Computed values

| Crystal | Symmetry | System | measured | Functional | Remark | Result |
|---|---|---|---|---|---|---|
| MgYCuP$_{2}$ | P3m1 | - | - | WC | doubtful: it includes the strain energy of another functional's geometry | E$_{f}$ -0.95 eV/atom |
| ScNbCN | P$\bar{6}$m2 | 2/2 superlattice | - | RPA@r²SCAN | - | E$_{f}$ -1.16 eV/atom |
| Mg$_{5}$Y | Cmmm | - | - | vdW-DF2 | doubtful: it includes the strain energy of another functional's geometry | E$_{f}$ -0.05 eV/atom |
| cubic CaSiO$_{3}$ perovskite | Pm$\bar{3}$m | - | - | HSE06 | - | directionally averaged hole effective mass (harmonic mean) 0.858 m₀ |
| CuInBr$_{4}$ | I$\bar{4}$ | - | - | HSE06 | - | E$_{f}$ -0.87 eV/atom |
| FeRuP$_{2}$ | Imm2 | - | - | PBEsol+DMFT | - | largest long-lived d-shell local moment in the paramagnetic state 0.313 μ_B; largest instantaneous d-shell magnetic moment 1.728 μ_B; effective mass enhancement 1.377 |
| ordered Ba$_{0.5}$Sr$_{0.5}$SnN$_{2}$ | I$\bar{4}$ | 1/1 superlattice | - | PET-OMat-S (machine-learned potential) | - | atomic volume 18.5 A^3/atom |
| MgIrZn | Amm2 | - | - | PBEsol | - | E$_{f}$ -0.29 eV/atom |
| Sr$_{2}$CdNBi | P4/mmm | - | - | SCAN | - | calculated band gap 0.00 eV |
| Mg$_{2}$PdAl | P6$_{3}$/mmc | - | - | PBEsol | - | calculated band gap 0.00 eV |
| zinc-blende Si$_{0.5}$Sn$_{0.5}$ | - | - | - | MACE-MPA-0 (machine-learned potential) | - | atomic volume 27.3 A^3/atom |
| Ir$_{2}$TeSeF$_{2}$ | P3m1 | 2/2 superlattice | - | r²SCAN+D3(BJ) | - | E$_{f}$ -0.78 eV/atom |
| BaAg$_{2}$SbAs | I4mm | 1/1 superlattice | - | SCAN | doubtful: it includes the strain energy of another functional's geometry | E$_{f}$ -0.55 eV/atom |
| TaIr$_{5}$ | Cmmm | - | - | SevenNet-0 (machine-learned potential) | - | atomic volume 15.0 A^3/atom |
| Ca$_{2}$AuO$_{3}$ | C2/m | - | - | SevenNet-l3i5 (machine-learned potential) | - | E$_{f}$ -1.94 eV/atom |
| ordered TaAs$_{0.5}$P$_{0.5}$ | Imm2 | 1/1 superlattice | - | sX-LDA | - | calculated band gap 0.00 eV |
| HfPdRuCu | P4/mmm | 1/1 superlattice | - | r2SCAN | - | ρ 12.56 g cm⁻³; mean nearest-neighbour distance 2.696 angstrom; a-axis lattice constant 4.006 angstrom; lattice parameter c 7.404 angstrom; average nearest-neighbor distance around Ru (CN = 12) 2.734 angstrom; average nearest-neighbor distance around Pd (CN = 12) 2.792 angstrom |
| TiNbC | P3m1 | 1 + 1 superlattice | - | r²SCAN+SOC | doubtful: it includes the strain energy of another functional's geometry | E$_{f}$ -0.67 eV/atom |
| AuF2 | Immm | - | - | PBEsol+D3 | - | DOS near E$_{F}$ (about ±0.4 eV) 0.334 states/eV per atom |
| Ga$_{2}$BiSb | P$\bar{4}$m2 | 3/3 superlattice | - | HSE06 | - | calculated band gap 0.00 eV |
| LaAg$_{2}$In$_{2}$ | I4/mmm | - | - | LDA | doubtful: it includes the strain energy of another functional's geometry | E$_{f}$ -0.31 eV/atom |
| ordered K$_{0.5}$Na$_{0.5}$CuTe | P$\bar{3}$m1 | - | - | r2SCAN | - | C$_{33}$ 34.49 GPa; C$_{44}$ 13.52 GPa; Poisson's ratio (Hill) 0.246; longitudinal sound velocity v$_{l}$ (polycrystalline) 3.650 km/s; v$_{t}$ (polycrystal) 2.117 km/s; elastic Debye temperature θ$_{D}$ 235.8 K |
| L12 PtCu$_{3}$ | - | - | formation enthalpy -43.2 kJ/mol | RPA@r²SCAN | - | E$_{f}$ -0.16 eV/atom |
| Zr2Mn2Zn6CuHg | R3m | 1 + 1 superlattice | - | SevenNet-l3i5 (machine-learned potential) | - | E$_{f}$ -0.08 eV/atom |